DFT results

formula	space group	method	remark	mean atomic volume [Å^3/atom]	expt.
La4Y2SbP3	Amm2	PET-OMAD-S (machine-learned potential)	-	26.0	-
Hf2PdAu3	P4mm	MACE-MPA-0 (machine-learned potential)	-	18.2	-
Fe2MnGeN	I4/mcm	GGA-PBEsol	not the ground state	10.0	-
CsRbO$_{2}$Cl	Cm	r²SCAN+D3(BJ)	-	28.8	-
B5P2AsBi2	P1	PBEsol+D3(BJ)	-	14.6	-
Sc2Cu4AlGa5	Cmmm	GGA-PBEsol	-	15.2	-
CdSbSe$_{2}$I	C2/m	GGA-PBEsol	-	27.9	-
PbGe$_{2}$F$_{6}$	C2/m	r²SCAN+rVV10	-	16.4	-
Al$_{5}$GaN$_{2}$P$_{3}$As	Cm	PET-OMat-S+D3(BJ) (machine-learned potential)	-	16.8	-
LaInOSe$_{2}$	P4/nmm	PBEsol+D3(BJ)	-	21.9	-
potassium hexabromoosmate (K$_{2}$OsBr$_{6}$)	C2/m	r²SCAN	-	31.2	K2OsBr6 (Fm-3m): volume = 30.35 Å³/atom (diffraction)
ZrNi$_{5}$B$_{2}$	Immm	PET-OMat-S (machine-learned potential)	-	10.7	-
RhTeS$_{2}$	R$\bar{3}$m	MACE-MPA-0 (machine-learned potential)	-	22.1	-
GdSeO$_{3}$Cl	Pnma	GGA-PBEsol	-	18.7	-
Ba$_{3}$Hf$_{3}$As$_{5}$P	Cm	r²SCAN+rVV10	-	25.9	-
SnGe6Se5Te2	Imm2	GGA-PBEsol	-	23.9	-